r²SCAN gives MnCo2Al4 in R-3m an atomic volume of 13.2 Å3/atom.

r2SCAN+U predicts that CuPtO2 in I4122 has a crystal density of 10.19 g/cm³ and a signed distance to the hull of all other phases (positive above) of -39 meV/atom.

r2SCAN+U+rVV10 gives Fe3Sb7O14Br2 in R3 a K$_{0}$ of 39 GPa.

GGA-PBEsol predicts that Ti7Co3Zn2C7 in P4/mmm (remark: the magnetic order is undecided) has a maximum local magnetic moment of 1.02 μB, a magnetisation μ$_{0M}$ of 0.00 T, an absolute spin polarisation at the Fermi level of 0.00 % and an E(lowest non-FM order) − E(FM) of -4 meV per magnetic atom.

r²SCAN predicts that Mn$_{4}$GaAlC$_{2}$ in #187 has a maximum local magnetic moment of 2.40 μB, a magnetisation μ$_{0M}$ of 0.00 T, an absolute spin polarisation at the Fermi level of 0.00 % and an E(lowest non-FM order) − E(FM) of -26 meV per magnetic atom.

r2SCAN+U predicts that Cu$_{15}$Fe$_{3}$Sc$_{15}$GaAlTiO$_{38}$N in #143 has a K$_{0}$ of 149 GPa.

HSE06 predicts that Sr3La3Al3Ti2ReO18 in P-1 has an atomic volume of 11.4 Å3/atom.

Experimentally, Li2SiO3 (Cmc21) has a volume of 9.84 Å³/atom (diffraction). r²SCAN gives Li$_{2}$SiO$_{3}$ in #36 an atomic volume of 9.8 Å3/atom.

HSE06 gives CaNbO$_{3}$F in #33 a calculated direct gap E$_{g}$^dir of 5.68 eV and a crystal density of 4.27 g/cm³.

r2SCAN+rVV10 predicts that VWN$_{3}$ in #29 has a formation enthalpy of -0.77 eV atom⁻¹.

HSE06 gives pyrochlore Cd$_{2}$Ru$_{2}$O$_{7}$ an atomic volume of 11.8 Å3/atom.

r2SCANh predicts that CaY3H6 in R-3m has a net spin moment of 0.00 μ_B/atom.

r²SCAN gives Sr2La2O5 in P-3m1 an atomic volume of 17.2 Å3/atom.

r²SCAN gives the (001) La$_{2}$Pd$_{3}$Pb$_{5}$ surface in #36 (remark: perhaps lowered by a distortion) a γ$_{surf}$ of 0.74 J m⁻².

r²SCAN predicts that Li$_{2}$Zn$_{3}$P$_{2}$H$_{2}$ in #1 has a net spin moment of 0.00 μ_B/atom.

r²SCAN gives FePd$_{6}$Au in #12 a maximum local magnetic moment of 3.59 μB, a magnetisation μ$_{0M}$ of 0.48 T, an absolute spin polarisation at the Fermi level of 46 % and an E(lowest non-FM order) − E(FM) of 19 meV per magnetic atom.